DFT results

orthorhombic (ClOF2)(PF6) in Pna21 | HSE | computed smallest direct band-gap energy Eg,dir: 5.54 eV
monoclinic Al4SiO8 in P21 | HSE | computed smallest direct band-gap energy Eg,dir: 6.09 eV; vs measured: Al4SiO8 (mullite, Pbam): band gap 7.7 eV (single crystal, electron energy loss)
monoclinic Li4Ca3Si2N6 in C2/m | HSE | computed smallest direct band-gap energy Eg,dir: 3.60 eV
monoclinic Na2BaSi2O6 in P21 | HSE | computed smallest direct band-gap energy Eg,dir: 6.07 eV
tetragonal Li4TiS4 in I-42m | HSE | computed smallest direct band-gap energy Eg,dir: 3.93 eV
Be3N2 in P63/mmc | HSE | computed smallest direct band-gap energy Eg,dir: 6.16 eV; vs measured: Be3N2 (Ia-3): band gap 3.8 eV (film, ellipsometry)
trigonal BaBPO5 in P3221 | r2SCAN0 | computed smallest direct band-gap energy Eg,dir: 8.76 eV | theoretical density: 4.24 g/cm3 | energy relative to competing phases: -26 meV atom⁻¹
KAlTe2 in I4/mcm | HSE | computed smallest direct band-gap energy Eg,dir: 2.54 eV
tetragonal Ag2CdGeSe4 in I-4 | HSE | computed smallest direct band-gap energy Eg,dir: 1.17 eV | theoretical density: 5.56 g/cm3 | energy relative to competing phases: -13 meV atom⁻¹
KMgPO4·6H2O in Pmn21 | HSE | computed smallest direct band-gap energy Eg,dir: 6.65 eV
monoclinic MgP4 in P21/c | HSE | computed smallest direct band-gap energy Eg,dir: 1.33 eV
Rb2NiO2 in I4/mmm | r2SCAN+U | computed smallest direct band-gap energy Eg,dir: 2.74 eV
CoScTe in F-43m | HSE | computed smallest direct band-gap energy Eg,dir: 1.71 eV
monoclinic Cu2Ga2Te3Se in C2 | HSE06+D3 | computed smallest direct band-gap energy Eg,dir: 1.51 eV | computed band gap with SOC: 1.31 eV | theoretical density: 6.07 g/cm3 | energy relative to competing phases: 10 meV atom⁻¹
triclinic Cu4P3Se4 in P-1 | HSE | computed smallest direct band-gap energy Eg,dir: 1.91 eV | computed band gap with SOC: 1.68 eV
KLi2(OH)3 in Cmcm | HSE | computed smallest direct band-gap energy Eg,dir: 6.09 eV
triclinic Na2Mn3O7 in P-1 | HSE | computed smallest direct band-gap energy Eg,dir: 3.50 eV
triclinic Na3Ni2O5 in P-1 | r2SCAN+U | computed smallest direct band-gap energy Eg,dir: 1.03 eV
trigonal LiCdVF6 in P-31c | HSE | computed smallest direct band-gap energy Eg,dir: 3.70 eV | theoretical density: 4.26 g/cm3 | energy relative to competing phases: -12 meV atom⁻¹
monoclinic Zn2Sn2SbAs3 in C2 | r2SCANh | computed smallest direct band-gap energy Eg,dir: 0.59 eV | theoretical density: 5.58 g/cm3 | energy relative to competing phases: 16 meV atom⁻¹
tetragonal Zr3GeO8 in I-42m | r2SCANh | computed smallest direct band-gap energy Eg,dir: 5.72 eV | theoretical density: 6.02 g/cm3 | energy relative to competing phases: 3 meV atom⁻¹
MgSnF6 in R-3 | HSE | computed smallest direct band-gap energy Eg,dir: 7.86 eV
triclinic NaBaP3O9·3H2O in P-1 | r2SCAN0 | computed smallest direct band-gap energy Eg,dir: 8.46 eV | theoretical density: 2.78 g/cm3 | energy relative to competing phases: 36 meV atom⁻¹; vs measured: density 2.771 g/cm³ (single crystal, X-ray density)
BeAlSiO4(OH) in P21/c | HSE | computed smallest direct band-gap energy Eg,dir: 7.67 eV
BaMg2O3 in Immm | HSE | computed smallest direct band-gap energy Eg,dir: 4.93 eV
thortveitite-type Sc2Ge2O7 | r²SCAN | computed smallest direct band-gap energy Eg,dir: 5.12 eV
tetragonal MgZnS2 in P-4m2 | HSE | computed smallest direct band-gap energy Eg,dir: 3.81 eV
rhombohedral V3MoO6 in R-3 | r2SCAN+U | computed smallest direct band-gap energy Eg,dir: 0.28 eV
cubic Mg3PN in Pm-3m | HSE | computed smallest direct band-gap energy Eg,dir: 2.50 eV
monoclinic Zn2GeSiN4 in P21 | HSE | computed smallest direct band-gap energy Eg,dir: 4.13 eV | computed band gap with SOC: 4.13 eV
tetragonal Ba2Sr2As2O in I4/mmm | HSE | computed smallest direct band-gap energy Eg,dir: 1.21 eV
monoclinic Ga3SiCN3 in Pm | HSE | computed smallest direct band-gap energy Eg,dir: 3.85 eV